Compound; Symmetry; System; Method; Remark; Result; experiment
Ti2NbN3; Pmmm; +0.75% shear strain between [001] and [010]; PET-OMat-S (machine-learned potential); -; "energy relative to the unstrained cell 0.158 meV/atom; shear stress 0.721 GPa"; -
TaW2Mo2; #8; -; DFT (PBEsol); -; volume 15.9 Å³ per atom; -
CaZrO3 (calcium zirconium oxide); #62; -; DFT-LDA; -; volume 12.4 Å³ per atom; volume 12.87 Å³/atom (diffraction)
rocksalt scandium antimonide; -; -; DFT (PBEsol); -; "lattice constant a 5.804 Å; density 5.663 g/cm³; mean distance to the nearest neighbour 2.902 Å"; a = 5.852 Å (NaCl type)
ZrSSe; P3m1; +1.2% uniaxial strain along [11-20]; optB88-vdW; -; volume 24.4 Å³ per atom; -
NaBiF4 (sodium bismuth fluoride); #166; -; DFT-LDA; doubtful; hole mass (harmonic mean over directions) 3.717 m_e; -
ordered HgCl0.5I0.5; #107; [110] axis strained by +3%, remaining dimensions unchanged; LDA (VWN); -; theoretical smallest direct gap 2.391 eV; -
OsFe3B4; #6; (001) biaxial strain, ε = -1%; DFT (PBE); -; "lattice constant a 4.060 Å; lattice constant b 2.927 Å; lattice constant c 5.738 Å; density 9.767 g/cm³; mean distance to the nearest neighbour 1.967 Å; shortest distance from Os to its first shell of neighbours 2.169 Å"; -
CuIn4AuSn4; #5; -; PET-OMat-S (machine-learned potential); -; lowest optical phonon at the zone centre (negative if imaginary) 33.60 cm⁻¹; -
CoNiTi2O6; R3; -; r2SCAN meta-GGA; -; net moment 0.00 μB per atom; -
SnTiTe4; #164; at 3 GPa; rev-vdW-DF2; -; change in volume -7.203 %; -
HfPb5C3Ge3; #156; at 2 GPa; DFT (PBEsol); -; "lattice constant a 3.523 Å; lattice constant c 24.06 Å; density 9.427 g/cm³; mean distance to the nearest neighbour 2.458 Å; shortest distance from Pb to its first shell of neighbours 2.212 Å; longest distance from Pb to its first shell of neighbours 2.973 Å"; -
Y2GaAlN4; #10; -; DFT (PBEsol); -; volume 11.5 Å³ per atom; -
KI; -; sheet, on the lattice of TlI; DFT (PBE); -; ionization potential 5.82 eV; -
Ta6CN5; P2/m; at 3 GPa; DFT (PBEsol); -; volume 10.5 Å³ per atom; -
TiPd2Zn; #123; (001) biaxial strain, ε = +2%; RPBE; -; volume 16.1 Å³ per atom; -
Pb2ZrTiO6; I4mm; +1.5% uniaxial strain along [001]; HSE06 hybrid DFT; -; theoretical smallest direct gap 4.365 eV; -
ScMn2Sb2; P-3m1; -; r2SCAN meta-GGA; -; "density of states within about 0.2 eV of the Fermi level 0.605 states/eV per atom; largest spin moment on one atom 3.842 μB"; -
brookite (titania); -; -; r2SCAN meta-GGA; -; theoretical band gap 2.74 eV; band gap 3.0 eV (brookite)
Ni2CuAl2; #156; -; EAM (force field); -; volume 15.0 Å³ per atom; -
Hf2GeO6; Immm; -; DFT (PBEsol); without LO-TO splitting; top optical phonon 676 cm⁻¹; -
Li3PS4 (lithium orthothiophosphate); #121; (110) biaxial strain, ε = +1.5%; DFT (PBE); -; "lattice constant a 5.588 Å; lattice constant c 10.34 Å; density 1.852 g/cm³; mean distance to the nearest neighbour 2.218 Å; shortest distance from Li to its first shell of neighbours 2.428 Å; longest distance from Li to its first shell of neighbours 2.595 Å"; -
YSc2Ga3N6; #5; -; DFT (PBEsol); -; "density 5.972 g/cm³; mean distance to the nearest neighbour 2.125 Å; lattice constant a 5.516 Å; lattice constant b 9.290 Å; lattice constant c 5.489 Å; β of the conventional cell 111.1 °"; -
PtIr; #166; -; DFT (PBEsol); -; "density of states within about 0.2 eV of the Fermi level 1.344 states/eV per atom; mean Fermi velocity 4.863 10⁵ m/s"; -
KLiTaNbO6; #5; -; WC; doubtful; mean electron mass 2.79 electron masses; -
BiSb5Te9; -; sheet, +2% uniaxial strain along the shortest lattice vector, other dimensions fixed; HSE06@PBE; -; theoretical smallest direct gap 1.200 eV; -
MgNiZn; #74; at 12 GPa; PET-OMat-S (machine-learned potential); -; volume 13.2 Å³ per atom; -
LiAg; #156; +3% [11-20] uniaxial strain; DFT-LDA; -; "density of states within about 0.2 eV of the Fermi level 0.343 states/eV per atom; mean Fermi velocity 9.348 10⁵ m/s"; -
Mg2TiMnO6; P4/mmm; -; DFT (PBEsol); "not the ground state; doubtful"; "density of states within about 0.2 eV of the Fermi level 0.065 states/eV per atom; spin polarisation near the Fermi level 61.23 %"; -
Al3PAs2; P3m1; -; DFT-LDA; -; volume 21.6 Å³ per atom; -
CrNb3S6; #182; ferromagnetic (0001) planes stacked antiferromagnetically; DFT (PBEsol); -; net moment 0.00 μB per atom; CrNb3S6 (sqrt3 x sqrt3 Cr-intercalated 2H-NbS2, P6322): saturation moment per atom 0.29 μB (4.2 K, M(H) magnetometry)
HfGeSi4N8; R3m; -1% biaxial strain in the (10-10) plane; DFT-LDA; -; "lattice constant c 13.92 Å; density 6.171 g/cm³; mean distance to the nearest neighbour 1.842 Å; shortest distance from Hf to its first shell of neighbours 2.044 Å; longest distance from Hf to its first shell of neighbours 2.090 Å; strain normal to the (10-10) plane 0.581 %"; -